Computed values

1. B2 NiAl (space group Pm-3m): MEAM (force field) average volume per atom 11.9 Å³/atom [expt.: volume 11.96 Å³/atom (diffraction)]
2. HfSSe (space group No. 164): PBE+D3(BJ) (remark: doubtful) average volume per atom 22.9 Å³/atom
3. ScGaAl2O6 (space group No. 146), R3 atomic arrangement with 50% mixed pairs: DFT (PBEsol) average volume per atom 9.6 Å³/atom
4. SnGe2Te3 (space group No. 164), uniaxial strain ∥ [11-20]: +4.5%: PET-OMat-S (machine-learned potential) average volume per atom 29.4 Å³/atom
5. GeBi2Ga2Te7 (space group No. 164): rev-vdW-DF2 average volume per atom 30.1 Å³/atom
6. ordered CdSe0.5Te0.5 (space group No. 160): r2SCAN meta-GGA average volume per atom 32.0 Å³/atom
7. Ag2In2SnSb (space group No. 115): MACE-MPA-0 (machine-learned potential) average volume per atom 26.2 Å³/atom
8. rutile HfO2 (space group P42/mnm), +1% biaxial strain in the (001) plane: PET-MAD-S 1.6+D3(BJ) (machine-learned potential) average volume per atom 12.6 Å³/atom [expt.: unstrained HfO2 (P21/c): volume 11.53 Å³/atom (diffraction)]
9. Hf3Ti2NbN6 (space group No. 38), uniaxial strain ∥ [100]: +1.5%: PET-MAD-S 1.6 (machine-learned potential) average volume per atom 11.0 Å³/atom
10. InAlO3 (space group No. 161), (0001) biaxial strain, ε = +1.5%: SevenNet-0 (machine-learned potential) average volume per atom 10.8 Å³/atom
11. TaNi2 (space group No. 139), (100) biaxial strain, ε = +0.75%: EAM (force field) average volume per atom 12.7 Å³/atom [expt.: unstrained TaNi2 (I4/mmm): volume 13.11 Å³/atom (diffraction)]
12. orthorhombic tridymite (SiO2) (space group No. 20), uniaxial strain ∥ [100]: +0.75%: DFT (PBE) average volume per atom 15.8 Å³/atom [expt.: unstrained SiO2 (C2221): volume 15.08 Å³/atom (diffraction)]
13. Y3TaO7 (space group No. 63), (001) biaxial strain, ε = -1%: DFT (PBE) average volume per atom 13.2 Å³/atom [expt.: unstrained Y3TaO7 (C2221): volume 13.17 Å³/atom (diffraction)]
14. InP (space group No. 205): CHGNet 0.3.0 (machine-learned potential) average volume per atom 24.0 Å³/atom [expt.: InP (F-43m): volume 25.41 Å³/atom (diffraction)]
15. NaSr2SiI (space group No. 99): DFT (PBEsol) average volume per atom 42.0 Å³/atom
16. WS3 (space group No. 221): DFT (PBEsol) average volume per atom 24.9 Å³/atom
17. InTe (space group No. 187), (0001) biaxial strain, ε = -1.5%: PBE+D3(BJ) average volume per atom 34.1 Å³/atom [expt.: unstrained InTe (Fm-3m): volume 29.22 Å³/atom (diffraction)]
18. Sc2GaN3 (space group Immm), +3.6% uniaxial strain along [100]: DFT (PBEsol) average volume per atom 10.9 Å³/atom
19. ordered Zr0.25Ti0.75O2 (space group No. 21), (100) biaxial strain, ε = +1.2%: GFN1-xTB (tight binding) average volume per atom 11.0 Å³/atom
20. ordered Sn0.5Si0.5O2 (space group No. 51): MACE-MPA-0 (machine-learned potential) average volume per atom 22.7 Å³/atom
21. Sr2HfPbO6 (space group No. 38): DFT (PBEsol) average volume per atom 14.5 Å³/atom
22. Heusler TiNi2Ga (space group Fm-3m): PET-OMat-S (machine-learned potential) average volume per atom 12.7 Å³/atom [expt.: volume 12.71 Å³/atom (diffraction)]
23. TaSe2 (space group No. 194): DFT-LDA average volume per atom 20.9 Å³/atom [expt.: volume 21.58 Å³/atom (diffraction)]
24. CeLaRu4 (space group F-43m): MACE-MPA-0 (machine-learned potential) average volume per atom 18.4 Å³/atom
25. NaScHf2O6 (space group No. 25), at 3 GPa: DFT (PBEsol) average volume per atom 13.1 Å³/atom
26. ordered Ga1.5Al0.5O3 (space group No. 146): GFN1-xTB (tight binding) average volume per atom 10.3 Å³/atom
27. WCrGe2Si2 (space group No. 38), (100) biaxial strain, ε = +1%: r2SCAN meta-GGA average volume per atom 13.8 Å³/atom
28. antiperovskite Sc3TlC: DFT (PBEsol) average volume per atom 18.2 Å³/atom
29. Li4GeO4 (space group No. 2): rigid-ion Morse (force field) average volume per atom 10.3 Å³/atom [expt.: Li4GeO4 (Cmcm): volume 9.60 Å³/atom (diffraction)]
30. GeSiO4 (space group Cmmm), +3% biaxial strain in the (001) plane: rigid-ion Morse (force field) average volume per atom 9.2 Å³/atom
31. Ru3AuAlB7 (space group No. 6), (001) biaxial strain, ε = -1%: DFT (PBEsol) average volume per atom 10.1 Å³/atom
32. LiC (space group No. 71): PET-OMAD-S (machine-learned potential) average volume per atom 11.4 Å³/atom [expt.: volume 11.99 Å³/atom (diffraction)]